First-principles data

r²SCAN gives Ni4Au3 (I4/mmm) a net spin moment of 0.39 Bohr magnetons per atom.
GGA-PBEsol predicts that cubic spinel cobalt ferrite (at 3 GPa) (remark: doubtful: two programs disagree under PBEsol) has a net spin moment of 0.71 Bohr magnetons per atom. Experimentally, CoFe2O4 (Fd-3m) at ambient pressure has a saturation moment per atom of 0.543 μB.
LDA gives Fe3Si (Fm-3m) a net spin moment of 1.02 Bohr magnetons per atom. In the lab, it shows a saturation moment per atom of 1.2 μB (saturation magnetization).
N12 gives GeCu2O4 (C2/c) (-1.5% biaxial strain in the (110) plane) a net spin moment of 0.00 Bohr magnetons per atom.
rVV10 gives MnGeBr4 (C2/m) a net spin moment of 0.83 Bohr magnetons per atom.
r²SCAN predicts that MoCo5 (Cmmm) has a net spin moment of 1.13 Bohr magnetons per atom.
r²SCAN gives MnAuNiAl (Pmmm) (on the lattice of MnRhNiAl) a net spin moment of 1.07 Bohr magnetons per atom.
vdW-DF-cx gives FeNi (Pm-3m) a net spin moment of 1.72 Bohr magnetons per atom. Experiment gives FeNi (alloy, Fm-3m) a saturation moment per atom of 1.64 μB (magnetic induction).
WC predicts that Ir3Co (I4/mmm) has a net spin moment of 0.27 Bohr magnetons per atom.
HSE06 predicts that EuAgTeF (P4/nmm) (-3% uniaxial strain along [110]) has a net spin moment of 1.75 Bohr magnetons per atom.
r²SCAN predicts that MnPt14Sn (P4/mmm) has a net spin moment of 0.33 Bohr magnetons per atom.
LDA predicts that spinel MgTi2O4 has a net spin moment of 0.00 Bohr magnetons per atom.
HSE06 gives Re3FePdNi3 (P4mm) (on the lattice of Co3FePdNi3) a net spin moment of 0.55 Bohr magnetons per atom.
TASK predicts that RaCrS2 (P4/nmm) (+1.5% biaxial strain in the (001) plane) has a net spin moment of 1.00 Bohr magnetons per atom.
r²SCAN predicts that MnPd5 (Cmmm) has a net spin moment of 0.90 Bohr magnetons per atom.
GGA-PBEsol predicts that Fe3Mn3Pt2Ni2 (Pm) has a net spin moment of 1.60 Bohr magnetons per atom.
rev-vdW-DF2 gives Ba2PdNiSb2 (P-6m2) a net spin moment of 0.04 Bohr magnetons per atom.
r²SCAN gives manganese disulfide (MnS2) (Fd-3m) a net spin moment of 1.00 Bohr magnetons per atom.
r²SCAN gives Fe2Co3Pt4 (C2/m) a net spin moment of 1.53 Bohr magnetons per atom.
GGA-PBEsol gives HfTa2Mn3 (I4/mmm) (I4/mmm order with 56% unlike pairs) (remark: doubtful: the cells may be in different spin or electronic states, so their differences needn't come from the stated change) a net spin moment of 0.05 Bohr magnetons per atom.
r²SCAN predicts that NiNbGe2 (P4/nmm) (spins ferromagnetic) has a net spin moment of 0.13 Bohr magnetons per atom.
BEEF-vdW gives Zn2CrS4 (Fmm2) a net spin moment of 0.29 Bohr magnetons per atom.
BEEF-vdW predicts that CoAgCu3 (R3m) (-3% biaxial strain in the (0001) plane, other dimensions held) has a net spin moment of 0.32 Bohr magnetons per atom.
GGA-PBEsol gives HgCr2O4 (I41/amd) a net spin moment of 0.00 Bohr magnetons per atom.
r²SCAN predicts that VMnCo4Ga2 (R-3m) (+3% biaxial strain in the (0001) plane, other dimensions held) (remark: doubtful) has a net spin moment of 0.85 Bohr magnetons per atom.
vdW-DF-cx gives NbAu2Co (P4/mmm) a net spin moment of 0.26 Bohr magnetons per atom.
rMS-RPBEl predicts that Cr2TiTa2C5 (R3m) has a net spin moment of 0.43 Bohr magnetons per atom.
r²SCAN gives PuIn2 (Cmmm) (+2.25% biaxial strain in the (100) plane, other dimensions held) (remark: not the ground state; doubtful: it relaxed to a cell whose proportions differ from the given one's by over 8%) a net spin moment of 0.00 Bohr magnetons per atom.
BEEF-vdW predicts that Ba2MnO4 (I4/mmm) has a net spin moment of 0.00 Bohr magnetons per atom.
optB86b-vdW gives MoAu5 (Cmmm) (remark: not the ground state) a net spin moment of 0.35 Bohr magnetons per atom.
HSE06 predicts that FeBi2F8 (C2/m) (+1.5% biaxial strain in the (001) plane) has a net spin moment of 0.36 Bohr magnetons per atom.
r²SCAN gives MnCo2Se4 (C2/m) a net spin moment of 0.71 Bohr magnetons per atom.